Calculated properties

We ran DFT (PBEsol) on 4H-Ag (space group P63/mmc) and found that its C13 is 82.45 GPa, its C33 is 194.3 GPa, its C44 is 30.18 GPa, its Drude ħω_p (rms average over x, y and z) is 8.956 eV, its Drude plasma frequency for light polarized in the basal plane is 8.931 eV and its ħω_p,c is 9.005 eV. Experiment gives Ag (Fm-3m) a plasma energy of 8.81 eV and a plasma energy of 8.88 eV (Drude fit to reflectance). Experiment gives Ag (phase not stated) a plasma energy of 9.01 eV (Drude fit to measurements, epsilon infinity taken as 1). We ran DFT (PBEsol) on tetragonal ZnPd (space group P4/mmm) (using the NiZn cell parameters) and found that its C13 is 352.2 GPa, its C33 is 428.3 GPa, its C44 is 187.7 GPa, its VRH Poisson's ratio is 0.359, its longitudinal wave velocity of the polycrystalline aggregate is 6.647 km/s and its polycrystalline shear wave velocity is 3.119 km/s. We ran DFT (PBEsol) on TiSiC2 (space group R3m) and found that its C13 is 101.7 GPa, its C33 is 373.9 GPa, its C44 is 23.61 GPa and its VRH Poisson's ratio is 0.348. When hexagonal Al₂RhTi (space group P6̄m2) is calculated with DFT (r2SCAN), the C13 is 108.2 GPa, the C33 is 265.5 GPa, the C44 is 103.2 GPa, the Drude ħω_p (rms average over x, y and z) is 4.722 eV, the Drude plasma frequency for light polarized in the basal plane is 5.217 eV and the ħω_p,c is 3.529 eV. When RhRu3 (space group P-6m2) is calculated with DFT (PBEsol), the C13 is 182.3 GPa, the C33 is 657.2 GPa, the C44 is 160.7 GPa, the Drude ħω_p (rms average over x, y and z) is 7.517 eV, the Drude plasma frequency for light polarized in the basal plane is 8.027 eV and the ħω_p,c is 6.375 eV. When tetragonal PdMoSi₂ (space group P4/mmm) is calculated with r2SCAN+SOC, the C13 is 125.3 GPa, the C33 is 310.3 GPa, the C44 is 5.29 GPa, the VRH Poisson's ratio is 0.437, the longitudinal wave velocity of the polycrystalline aggregate is 5.348 km/s and the polycrystalline shear wave velocity is 1.784 km/s. We ran DFT (PBEsol) on D022 titanium trialuminide (under 3 GPa) and found that its C13 is 56.75 GPa, its C33 is 246.6 GPa, its C44 is 106.1 GPa, its VRH Poisson's ratio is 0.185, its longitudinal wave velocity of the polycrystalline aggregate is 8.506 km/s and its polycrystalline shear wave velocity is 5.288 km/s. As measured, TiAl3 (tetragonal, I4/mmm) at ambient pressure has a C13 of 45.5 GPa (single crystal), a C33 of 217.5 GPa (single crystal) and a C44 of 92 GPa (single crystal). As measured, TiAl3 (I4/mmm) at ambient pressure has a Poisson's ratio of 0.196 (ultrasonic pulse echo). We ran DFT (PBEsol) on tetragonal Ru₂NbTi (space group P4/mmm) and found that its C13 is 194.8 GPa, its C33 is 341.0 GPa, its C44 is 92.02 GPa, its Drude ħω_p (rms average over x, y and z) is 4.840 eV, its Drude plasma frequency for light polarized in the basal plane is 5.178 eV and its ħω_p,c is 4.080 eV. When NiAs-type ScTe (space group P63/mmc) is calculated with DFT (r2SCAN), the C13 is 61.14 GPa, the C33 is 110.5 GPa, the C44 is 62.66 GPa, the VRH Poisson's ratio is 0.270, the longitudinal wave velocity of the polycrystalline aggregate is 4.534 km/s and the polycrystalline shear wave velocity is 2.546 km/s. When hexagonal tantalum diboride is calculated with DFT (PBEsol), the C13 is 210.6 GPa, the C33 is 487.7 GPa, the C44 is 230.2 GPa, the VRH Poisson's ratio is 0.226, the longitudinal wave velocity of the polycrystalline aggregate is 6.993 km/s and the polycrystalline shear wave velocity is 4.160 km/s. We ran DFT (PBEsol) on tetragonal InScN₂ (space group P4/nmm) and found that its C13 is 130.4 GPa, its C33 is 317.7 GPa, its C44 is 134.8 GPa, its VRH Poisson's ratio is 0.240, its longitudinal wave velocity of the polycrystalline aggregate is 7.384 km/s and its polycrystalline shear wave velocity is 4.317 km/s. When tetragonal AlGaSb₂ (space group P4̄m2) is calculated with DFT (PBEsol), the C13 is 38.84 GPa, the C33 is 80.98 GPa, the C44 is 37.89 GPa, the VRH Poisson's ratio is 0.261, the Vickers hardness predicted by an empirical model is 4.533 GPa and the longitudinal wave velocity of the polycrystalline aggregate is 4.367 km/s. In the lab, Al0.5Ga0.5Sb (alloy, F-43m) shows a Knoop hardness of 335 kgf/mm² (polycrystal). We ran DFT (PBEsol) on NaNCO (space group R3m) (+2% biaxial strain in the (0001) plane) and found that its C13 is 17.62 GPa, its C33 is 80.29 GPa, its C44 is 1.90 GPa, its elastic strain energy is 1.008 meV atom⁻¹, its direction-averaged in-plane stress σ_ip (positive for tension) is 0.719 GPa and its VRH Poisson's ratio is 0.380. We ran DFT (PBEsol) on rhombohedral GaBP₂ (space group R3m) and found that its C13 is 50.60 GPa, its C33 is 282.3 GPa, its C44 is 73.30 GPa, its VRH Poisson's ratio is 0.209, its Vickers hardness predicted by an empirical model is 12.17 GPa and its longitudinal wave velocity of the polycrystalline aggregate is 7.608 km/s. We ran DFT (PBEsol) on anti-CdCl2-type cesium oxide (under 3 GPa) and found that its C13 is 25.33 GPa, its C33 is 42.22 GPa, its C44 is 11.42 GPa, its VRH Poisson's ratio is 0.351, its longitudinal wave velocity of the polycrystalline aggregate is 2.809 km/s and its polycrystalline shear wave velocity is 1.345 km/s. When rhombohedral NbAlC (space group R3m) is calculated with DFT (PBEsol), the C13 is 119.4 GPa, the C33 is 259.4 GPa, the C44 is 152.6 GPa, the Drude ħω_p (rms average over x, y and z) is 3.838 eV, the Drude plasma frequency for light polarized in the basal plane is 4.043 eV and the ħω_p,c is 3.390 eV. When trigonal Mg₃P₂ (magnesium phosphide) (space group P3̄m1) is calculated with DFT (PBEsol), the C13 is 33.22 GPa, the C33 is 104.0 GPa, the C44 is 33.14 GPa, the VRH Poisson's ratio is 0.297, the longitudinal wave velocity of the polycrystalline aggregate is 6.696 km/s and the polycrystalline shear wave velocity is 3.596 km/s. When hexagonal AlAg (space group P6₃/mmc) is calculated with DFT (r2SCAN), the C13 is 64.63 GPa, the C33 is 198.3 GPa, the C44 is 34.44 GPa, the Drude ħω_p (rms average over x, y and z) is 7.098 eV, the Drude plasma frequency for light polarized in the basal plane is 7.255 eV and the ħω_p,c is 6.774 eV. We ran DFT (PBEsol) on hcp lutetium (under 1.5 GPa) and found that its C13 is 27.63 GPa, its C33 is 111.0 GPa, its C44 is 36.48 GPa, its VRH Poisson's ratio is 0.224, its longitudinal wave velocity of the polycrystalline aggregate is 3.131 km/s and its polycrystalline shear wave velocity is 1.867 km/s. Measurements on Lu (P63/mmc) at ambient pressure find a C33 of 80.9 GPa (single crystal), a longitudinal speed of sound of 2.765 km/s (293 K) and a transverse speed of sound of 1.574 km/s (293 K). Measurements on Lu (hcp, P63/mmc) at ambient pressure find a C13 of 28.3 GPa (single crystal, 77.2 K), a C44 of 26.79 GPa (single crystal, 300 K) and a Poisson's ratio of 0.261. We ran DFT (PBEsol) on trigonal CdBeSSe (space group P3m1) (under biaxial strain of -2.25% in the (0001) plane) and found that its C13 is 46.06 GPa, its C33 is 175.3 GPa, its C44 is 23.13 GPa, its elastic strain energy is 7.053 meV atom⁻¹, its direction-averaged in-plane stress σ_ip (positive for tension) is -2.548 GPa and its VRH Poisson's ratio is 0.325. We ran DFT (r2SCAN) on hexagonal AlBaSi (space group P6̄m2) and found that its C13 is 21.57 GPa, its C33 is 80.92 GPa, its C44 is 37.57 GPa, its Drude ħω_p (rms average over x, y and z) is 3.367 eV, its Drude plasma frequency for light polarized in the basal plane is 3.788 eV and its ħω_p,c is 2.305 eV. We ran DFT (PBEsol) on rhombohedral VTiC (space group R3m) and found that its C13 is 122.5 GPa, its C33 is 260.1 GPa, its C44 is 19.75 GPa, its Drude ħω_p (rms average over x, y and z) is 4.286 eV, its Drude plasma frequency for light polarized in the basal plane is 4.138 eV and its ħω_p,c is 4.568 eV. When HfNbSi2 (space group R-3m) is calculated with DFT (r2SCAN), the C13 is 115.3 GPa, the C33 is 185.4 GPa, the C44 is 104.7 GPa, the Drude ħω_p (rms average over x, y and z) is 4.132 eV, the Drude plasma frequency for light polarized in the basal plane is 4.332 eV and the ħω_p,c is 3.698 eV. We ran DFT (PBEsol) on tetragonal Ru₂TaTi (space group P4/mmm) and found that its C13 is 221.9 GPa, its C33 is 319.3 GPa, its C44 is 93.65 GPa, its Drude ħω_p (rms average over x, y and z) is 4.750 eV, its Drude plasma frequency for light polarized in the basal plane is 4.670 eV and its ħω_p,c is 4.904 eV. When hcp ruthenium is calculated with DFT (PBEsol), the C13 is 191.6 GPa, the C33 is 720.1 GPa, the C44 is 209.4 GPa, the VRH Poisson's ratio is 0.240, the longitudinal wave velocity of the polycrystalline aggregate is 7.150 km/s and the polycrystalline shear wave velocity is 4.182 km/s. In experiments on it, the C13 is 168 GPa (hcp, 300 K), the C33 is 624.2 GPa (hcp, single crystal, 298 K), the C44 is 189.2 GPa (hexagonal, single crystal, 293 K, ultrasonic), the Poisson's ratio is 0.25 (hcp, 298 K, annealed), the longitudinal speed of sound is 6530 m/s, or 6.53 km/s (hcp, 293 K) and the transverse speed of sound is 3740 m/s (hcp). When tetragonal GaAlN₂ (space group P4̄m2) is calculated with DFT (PBEsol), the C13 is 154.3 GPa, the C33 is 274.1 GPa, the C44 is 163.3 GPa, the VRH Poisson's ratio is 0.261, the Vickers hardness predicted by an empirical model is 16.82 GPa and the longitudinal wave velocity of the polycrystalline aggregate is 8.525 km/s. When TiRhCuAl (space group P4mm) is calculated with DFT (PBEsol), the C13 is 147.9 GPa, the C33 is 204.7 GPa, the C44 is 102.1 GPa, the Drude ħω_p (rms average over x, y and z) is 4.363 eV, the Drude plasma frequency for light polarized in the basal plane is 4.348 eV and the ħω_p,c is 4.394 eV. When tetragonal GaSc₂N₃ (space group I4/mmm) is calculated with DFT (PBEsol), the C13 is 137.2 GPa, the C33 is 366.4 GPa, the C44 is 155.3 GPa, the VRH Poisson's ratio is 0.220, the longitudinal wave velocity of the polycrystalline aggregate is 8.792 km/s and the polycrystalline shear wave velocity is 5.267 km/s. We ran DFT (r2SCAN) on trigonal VMoC (space group P3m1) and found that its C13 is 148.8 GPa, its C33 is 481.8 GPa, its C44 is 122.6 GPa, its Drude ħω_p (rms average over x, y and z) is 5.245 eV, its Drude plasma frequency for light polarized in the basal plane is 4.965 eV and its ħω_p,c is 5.765 eV. When ZnSiN2 (space group R-3m) is calculated with DFT (PBEsol), the C13 is 103.4 GPa, the C33 is 502.8 GPa, the C44 is 65.18 GPa, the VRH Poisson's ratio is 0.285, the longitudinal wave velocity of the polycrystalline aggregate is 8.448 km/s and the polycrystalline shear wave velocity is 4.633 km/s. When tetragonal AlRuTi₂ (space group P4/mmm) (using the Ti₂RuCu cell parameters) is calculated with DFT (r2SCAN), the C13 is 174.4 GPa, the C33 is 240.4 GPa, the C44 is 99.70 GPa, the VRH Poisson's ratio is 0.331, the longitudinal wave velocity of the polycrystalline aggregate is 6.885 km/s and the polycrystalline shear wave velocity is 3.457 km/s. When wurtzite aluminum phosphide is calculated with DFT (PBEsol), the C13 is 45.94 GPa, the C33 is 171.8 GPa, the C44 is 35.91 GPa, the VRH Poisson's ratio is 0.283, the Vickers hardness predicted by an empirical model is 6.652 GPa and the longitudinal wave velocity of the polycrystalline aggregate is 7.871 km/s. When AlP (F-43m) is measured, the microindentation hardness is 5.5 GPa.